At the PET-OMat-S (machine-learned potential) level, W4Ag [I4/mmm] shows a wavenumber of the lowest-lying optical phonon at the Brillouin zone centre (negative if imaginary) of 92.93 cm-1.
According to PET-MAD-S 1.6 (machine-learned potential), rock-salt LiCl [Fm-3m] (+2% uniaxial strain along [111], other dimensions held) has a wavenumber of the lowest-lying optical phonon at the Brillouin zone centre (negative if imaginary) of 175.2 cm-1.
According to DFT (PBE), Li6SbBi [R-3m, #166] has a wavenumber of the lowest-lying optical phonon at the Brillouin zone centre (negative if imaginary) of 55.59 cm-1.
According to CHGNet 0.3.0 (machine-learned potential), InCu3O2 [R-3m, #166] has a wavenumber of the lowest-lying optical phonon at the Brillouin zone centre (negative if imaginary) of 62.53 cm-1.
At the DFT-LDA level, an isolated sheet of Sb2Te3 (isotropic in-plane strain of +3%) shows a wavenumber of the lowest-lying optical phonon at the Brillouin zone centre (negative if imaginary) of 48.24 cm-1.
At the DFT (PBEsol) level, GeSiO4 [Cmmm, #65] shows a wavenumber of the lowest-lying optical phonon at the Brillouin zone centre (negative if imaginary) of 174.7 cm-1.
According to SevenNet-l3i5+D3(BJ) (machine-learned potential), Ga2SeS [R3m, #160] has a wavenumber of the lowest-lying optical phonon at the Brillouin zone centre (negative if imaginary) of 51.17 cm-1.
According to PBEsol+D3(BJ)-ATM, cubic ThO2 (+2% (001) biaxial strain, out-of-plane dimension fixed) has a wavenumber of the lowest-lying optical phonon at the Brillouin zone centre (negative if imaginary) of 257.3 cm-1, a mean high-frequency relative permittivity of 4.891, a n_avg (long-wavelength limit, mean over directions) of 2.211 and an optical anisotropy Δn (n_e − n_o) of -0.022. In experiments on unstrained ThO2 (Fm-3m), the electronic permittivity is 4.7 (295 K, infrared ellipsometry) and the refractive index is 2.1113 (at 589 nm).
At the PET-OMat-S (machine-learned potential) level, HfZr3CN3 [Amm2] shows a wavenumber of the lowest-lying optical phonon at the Brillouin zone centre (negative if imaginary) of 120.1 cm-1.
According to PW91, MgSiN2 [R3m] (on the lattice of MgGeN2) has a wavenumber of the lowest-lying optical phonon at the Brillouin zone centre (negative if imaginary) of 204.9 cm-1.
According to DFT (PBEsol), TaVC2 [R-3m, #166] has a wavenumber of the lowest-lying optical phonon at the Brillouin zone centre (negative if imaginary) of 130.3 cm-1.
At the DFT (PBE) level, Sc5InN6 [P2/m] (+1% uniaxial strain along [010]) shows a wavenumber of the lowest-lying optical phonon at the Brillouin zone centre (negative if imaginary) of 116.8 cm-1.
According to MACE-MPA-0 (machine-learned potential), Zn2Mn3O5 [I4/mmm, #139] has a wavenumber of the lowest-lying optical phonon at the Brillouin zone centre (negative if imaginary) of 82.89 cm-1.
According to PET-OMat-S (machine-learned potential), delafossite LuAgO2 has a wavenumber of the lowest-lying optical phonon at the Brillouin zone centre (negative if imaginary) of 75.08 cm-1.
According to DFT (PBEsol), orthorhombic PtSi (12 GPa) has a wavenumber of the lowest-lying optical phonon at the Brillouin zone centre (negative if imaginary) of 35.01 cm-1.
At the MACE-MPA-0 (machine-learned potential) level, ScSn2TaO6 [Amm2] shows a wavenumber of the lowest-lying optical phonon at the Brillouin zone centre (negative if imaginary) of 52.77 cm-1.
At the PET-MAD-S 1.6 (machine-learned potential) level, NbVSi2 [Immm, #71] shows a wavenumber of the lowest-lying optical phonon at the Brillouin zone centre (negative if imaginary) of -85.70 cm-1.
At the PBE+D3(BJ) level, ZnAl2SnO6 [P-3m1] (-2% biaxial strain in the (0001) plane) shows a wavenumber of the lowest-lying optical phonon at the Brillouin zone centre (negative if imaginary) of 41.38 cm-1.
According to PET-OMat-S (machine-learned potential), LiRhAl2 [Fm-3m] (-1% biaxial strain in the (001) plane) has a wavenumber of the lowest-lying optical phonon at the Brillouin zone centre (negative if imaginary) of 197.5 cm-1.
According to SevenNet-0 (machine-learned potential), CeOS [F-43m, #216] has a wavenumber of the lowest-lying optical phonon at the Brillouin zone centre (negative if imaginary) of 84.96 cm-1.
According to PET-OMAD-S (machine-learned potential), YScBN3 [I4mm, #107] has a wavenumber of the lowest-lying optical phonon at the Brillouin zone centre (negative if imaginary) of -417.9 cm-1.
At the MACE-MPA-0 (machine-learned potential) level, In3GaAl2Sb6 [P-4m2, #115] ((001)-plane biaxial strain: +1%) shows a wavenumber of the lowest-lying optical phonon at the Brillouin zone centre (negative if imaginary) of 34.94 cm-1.
According to PBEsol+D3(BJ), Ca2ZnAs2 [I4/mmm, #139] has a wavenumber of the lowest-lying optical phonon at the Brillouin zone centre (negative if imaginary) of 20.27 cm-1.
At the PET-OMAD-S (machine-learned potential) level, Ge3Si [P-6m2] shows a wavenumber of the lowest-lying optical phonon at the Brillouin zone centre (negative if imaginary) of 50.19 cm-1.